According to r2SCAN+rVV10, Ba₂CaCl₆ (P6̄2m, No. 189) has a volume of 26.2 Å³ per atom. According to r²SCAN, tetragonal thallium monosulfide (I4/mcm, No. 140) has a volume of 26.8 Å³ per atom. When TlS (I4/mcm) is measured, the volume is 25.76 Å³/atom (diffraction). At the rev-vdW-DF2 level, ScSCl (P2₁/m, No. 11) shows a volume of 23.1 Å³ per atom. According to r²SCAN, MgCuGe (F4̄3m, No. 216) has a volume of 16.9 Å³ per atom.